We ran PET-OMat-S (machine-learned potential) on InAl2Sc3N6 (space group P31m) and found that its lowest zone-centre optic mode frequency (negative when imaginary) is 143.1 cm^-1. We ran MACE-MPA-0 (machine-learned potential) on diamond cubic Si (space group Fd-3m) and found that its compression modulus is 86 GPa. Experimentally, it has a bulk modulus of 99 GPa (diamond). We ran GGA-PBE on Co4WTa (space group F-43m) (spins ferromagnetic) and found that its average volume per atom is 12.4 Å³/atom. We ran MACE-MPA-0 (machine-learned potential) on NbTaK2O6 (space group Pm) and found that its average volume per atom is 13.4 Å³/atom. We ran CHGNet 0.3.0 (machine-learned potential) on Cu3Au-type Pt3Sc (on the lattice of TiPt3) and found that its lowest zone-centre optic mode frequency (negative when imaginary) is 86.09 cm^-1. When Cr2Te3 (space group R-3) is calculated with LDA, the magnetization M is 0.02 Bohr magnetons per atom. Experiment gives CrTe1.5 (alloy, P-31c) a saturation moment per atom of 0.72 μB (5 K, magnetisation isotherm). We ran HSE06@PBE on an ultrathin sheet of WSSe (remark: doubtful) and found that its IP is 5.95 eV. We ran r²SCAN on NiSnNaF6 (space group P321) and found that its largest local magnetic moment (spin contribution) is 1.700 Bohr magnetons. When NbHf3C4 (space group Pm-3m) is calculated with r²SCAN, the compression modulus is 263 GPa. When WP2 (space group C2/m) is calculated with GGA-PBE, the DOS within ~0.2 eV of EF is 0.307 states/eV per atom. We ran HSE06@PBE on GeSi3 (space group P-4m2) and found that its computed bandgap energy is 0.89 eV. We ran r²SCAN on 4H-Ge (+2% biaxial strain in the (0001) plane) (remark: without LO-TO splitting) and found that its highest-frequency Γ mode without LO–TO splitting is 285 cm^-1. When Ge (Fd-3m) is measured, the highest zone-centre phonon is 300 cm⁻¹ (at room temperature, by Raman spectroscopy, on intrinsic Ge). When TaSi3C4 (space group P3m1) is calculated with GGA-PBE, the DOS within ~0.2 eV of EF is 0.340 states/eV per atom. We ran GGA-PBE on Mo2SSe3 (space group P-6m2) (-0.5% biaxial strain in the (0001) plane) and found that its computed bandgap energy is 0.39 eV. We ran optB88-vdW on an ultrathin sheet of MgSnO2 (+3% uniaxial strain along a shortest lattice vector) (remark: doubtful) and found that its IP is 3.96 eV. When Mo2SSe2Te (space group P3m1) is calculated with LDA, the electron effective mass m* is 0.57 m0.